First-principles data

| compound | symmetry | system | functional | result | observed |
|---|---|---|---|---|---|
| BaSn3 | P63/mmc | - | DFT-r2SCAN | volume 33 Å³/atom | volume 30.93 Å³/atom (120 K, diffraction) |
| BaFe2Al9 | P6/mmm | - | DFT-r2SCAN | volume 18 Å³/atom | - |
| In3Te2 | R-3m | (01-12) surface | DFT-r2SCAN | work function 4.3 eV | - |
| (001)-oriented Ni$_5$CaSi$_2$ surface | #71 | ISPIN = 1 | DFT-r2SCAN | work function 3.0 eV | - |